{"formula": "rhombohedral AlCu", "sg": "R-3m", "xc": "PBE", "mean atomic volume [Å^3/atom]": 14, "measured": "AlCu (C2/m): volume = 14.03 Å³/atom (diffraction)"}
{"formula": "trigonal In4Te2SeS", "sg": "P3m1", "case": "-1.5% (0001) biaxial strain", "xc": "vdW-DF-cx", "mean atomic volume [Å^3/atom]": 31}
{"formula": "cubic HfRuSi", "sg": "F-43m", "xc": "PBE", "mean atomic volume [Å^3/atom]": 18}
{"formula": "orthorhombic Cu2SiP2", "sg": "Pmmm", "xc": "MACE-MPA-0 (machine-learned potential)", "remark": "doubtful: it relaxed to a cell whose proportions differ from the given one's by over 8%", "mean atomic volume [Å^3/atom]": 15}
{"formula": "Al3N2As", "sg": "P3m1", "xc": "PBE", "mean atomic volume [Å^3/atom]": 14}
{"formula": "monoclinic ordered Ge0.5Si0.5O2", "sg": "C2", "case": "uniaxial strain ∥ [001]: -3%", "xc": "PBE", "mean atomic volume [Å^3/atom]": 16}
{"formula": "cubic tungsten monocarbide", "sg": "Fm-3m", "xc": "PBEsol", "mean atomic volume [Å^3/atom]": 10, "measured": "WC (P-6m2): volume = 10.38 Å³/atom (300 K, diffraction)"}
{"formula": "orthorhombic MnFe2Pd3Ni6", "sg": "Pmm2", "xc": "r²SCAN", "mean atomic volume [Å^3/atom]": 12}